compound, symmetry, case, method, theoretical band gap [eV], lab value
Mg2 S3 Te2 Zn3, #160, -, vdW-DF3-opt1, 0.49, -
In1 Ti1 Zn1, #194, -, DFT-PBEsol, 0.00, -
technetium(VI) fluoride, #148, at a pressure of 4 GPa, DFT (LDA), 0.00, -
Ni2ZnSn4, R-3m, -, DFT-HSE06, 0.00, -
InSb3S2Te4, Pm, -, r2SCAN50, 2.20, -
δ-GaSe, P63mc, -, rev-vdW-DF2, 0.68, "GaSe (P63mc): band gap 3.5 eV (film, 1 layer, 77 K, scanning tunnelling spectroscopy)"
BeMg2Te3, Cmc21, -, DFT-r2SCAN, 3.17, -
carbon diselenide, #136, at a pressure of 3 GPa, r2SCAN0, 3.05, -
Fe4 Ge2 Ir1 Pd1, #115, -, OFR2, 0.00, -
C1 N6 O1, #62, (001) in-plane biaxial strain of +1.5%, HSE06+D3(BJ), 4.90, -
RbYIn2Br6, R3, -, DD-r2SCANH, 5.15, -
MgHg2Zn2Te5, F222, -, AK13, 1.12, -
S3 Sn4 Te1, #38, "+1.6% equibiaxial strain in (100), other strain components zero", DFT-HSE06, 0.24, -
Al3 In2 N5, #12, (001) in-plane biaxial strain of -1%, GW (G₀W₀@r2SCAN), 3.15, -
Ru3Co4Ni, Pm, -, SOGGA, 0.00, -
elemental selenium, #20, -, DD-RSH-CAM, 1.53, Se (P3121): band gap 1.8 eV (298 K)